First-principles data

SevenNet-0 (machine-learned potential) predicts that TiNb2N3 (I4/mmm, no. 139) has a wavenumber of the lowest-lying optical phonon at the Brillouin zone centre (negative if imaginary) of -64.30 1/cm.
DFT (PBEsol) gives a sheet of HfTiS2Se2 (+1.5% biaxial strain in its plane) an ionisation energy of 5.7 eV.
r²SCAN+SOC predicts that Ge2BiSbTe5 (P1, no. 1) (ordering with P1 symmetry, 67% of pairs unlike) (remark: doubtful: it includes the strain energy of another functional's geometry) has a formation energy per atom of 0.0 eV/atom.
HSEsol gives MnBr2 (C2/m, no. 12) (at the lattice parameters of MnCl2) a computed electronic band gap of 3.8 eV. In the lab, MnBr2 (P-3m1) shows a band gap of 4.4 eV (film, 1 layer, 1.7 K, scanning tunnelling spectroscopy).
DFT (LDA) gives Pb2SSe (C2/c, no. 15) an atomic volume of 26 Å3/atom.
PET-OMat-S (machine-learned potential) predicts that CuNiCo2 (R3m, no. 160) has a formation energy per atom of 0.0 eV/atom.
PET-OMat-S (machine-learned potential) predicts that Heusler InCo2Fe (Fm-3m, no. 225) (under an applied pressure of 3 GPa) (remark: without LO-TO splitting) has a highest phonon wavenumber at q = 0 (without LO–TO splitting) of 240 1/cm.
DFT (PBE) gives PdCo3 (Imm2, no. 44) (↑↓↑↓ spin stacking of (100) planes) a net magnetic moment μ of 0.0 μB per atom.
DFT (r2SCAN) gives Al8CuRuMo2 (Pmm2, no. 25) an a-axis lattice constant of 2.781 Å, a b of 4.375 Å, a lattice constant c of 17.46 Å, a density ρ of 4.472 g/cm^3, an average nearest-neighbor distance ⟨dNN⟩ of 2.566 Å and a distance from ruthenium to the closest atom in its first coordination shell of 2.490 Å.
LAK gives ZrN (Fm-3m) (on the lattice of TiN) an electronic density of states near the Fermi level (within about 0.2 eV) of 0.257 states/eV per atom and a mean Fermi speed of 12.35 10⁵ m/s.
MACE-MPA-0 (machine-learned potential) gives rock-salt HfC ((110) in-plane biaxial strain of -1.5%) an atomic volume of 12 Å3/atom.
PET-OMat-S (machine-learned potential) gives Nb3Au (Pm-3n) (remark: without LO-TO splitting) a highest phonon wavenumber at q = 0 (without LO–TO splitting) of 235 1/cm.